DFT results

When the point defect Se$_{Cd}$ in B1 CdS (1 out of 27) is calculated with vdW-DF3-opt2, the calculated gap between filled and empty levels is 0.020 eV.

We ran r2SCAN on the (001) surface of EuPtGe (P213) (12.9 Å film) and found that its work function is 3.6 eV.

When a neutral Al-on-Nb antisite in Ti2NbAl9 (I4/mmm) (48-atom cell, from the pure elements) is calculated with PBEsol, the formation energy is 2.3 eV.

We ran GAM on Sb2Ga2O4SeS (I4mm) and found that its calculated band gap is 1.1 eV.

When Sr2VO4 (I4/mmm) is measured, the volume is 13.22 Å³/atom (diffraction). When layered perovskite Sr$_{2}$VO$_{4}$ is calculated with PBEsol, the volume is 13 Å³/atom.

We ran EAM (force field) on tetragonal Ti$_{5}$TaCo$_{4}$ (P4/mmm) and found that its lowest optical phonon at the zone centre (negative if imaginary) is 65.85 cm⁻¹.

We ran PBEsol on the (100) face of zircon-type PrCrO$_{4}$ (3.6 Å thick) and found that its mean distance to the nearest neighbour is 1.794 Å, its distance between the film's outermost nuclei is 2.499 Å and its shortest distance between two atoms is 1.682 Å.

When the (100) face of monoclinic VAu (P2$_{1}$/m) (8.2 Å thick) is calculated with PBEsol, the surface energy is 1.6 J/m2.

We ran GAM on monoclinic SnGe$_{4}$Si (Cm) (remark: doubtful: it includes the strain energy of another functional's geometry) and found that its formation energy is 0.1 eV/atom.

Measurements on Sr2CdAs2 (Cmc21) find a volume of 28.52 Å³/atom (150 K, diffraction). When orthorhombic Sr$_{2}$CdAs$_{2}$ (Cmc2$_{1}$) is calculated with HSE06, the volume is 29 Å³/atom.

When Mn2NiAl3 (P4/mmm) is calculated with MGGAC, the density of states within about 0.2 eV of the Fermi level is 0.499 states/eV per atom, the spin polarisation near the Fermi level is -3.21 % and the largest spin moment on one atom is 3.191 μB.

We ran rev-vdW-DF2 on trigonal Y$_{3}$PSe$_{2}$ (P-3m1) (remark: doubtful: it includes the strain energy of another functional's geometry) and found that its formation energy is -1.9 eV/atom.

When the (100) face of tetragonal UAsS (P4/nmm) (3.8 Å thick) is calculated with PBEsol+SOC, the magnetic moment is 0.2 μB/atom.

We ran PBEsol+DMFT on the (11-20) face of rhombohedral AuCrTe$_{2}$ (R-3m) (9.9 Å thick) and found that its largest lasting moment of a d shell in the paramagnet is 3.982 μB and its largest instantaneous moment of a d shell is 4.118 μB.

When monoclinic KYSiSe$_{3}$S (P2$_{1}$) is calculated with PBEsol, the hole mass (harmonic mean over directions) is 0.722 m_e and the energy of mixing from KYSiS4 and KYSiSe4 in the P21 structure is -1.945 meV/atom.

We ran PET-OMAD-S (machine-learned potential) on the point defect Sn$_{Te}^{0}$ in orthorhombic HfSnS$_{2}$Te$_{2}$ (Imma) (24-atom simulation cell, with respect to the elemental phases) and found that its formation energy is 0.2 eV.